Simulation summary

tantalum monophosphide (TaP) [I41md, #109] by rev-vdW-DF2 (remark: without LO-TO splitting) => highest-frequency Γ mode without LO–TO splitting 407 cm^-1; vs expt.: highest zone-centre phonon = 410.9 cm⁻¹ (non-centrosymmetric body-centred tetragonal (NbAs type), single crystal, 300 K, polarized micro-Raman)